## FeTe (P63/mmc)
rSCAN results
volume: 19.8 Å³/atom
experimental value: volume 17.67 Å³/atom (diffraction)

## Cs2NaSbO4 (I-4, no. 82)
DFT-r2SCAN results
volume: 21.7 Å³/atom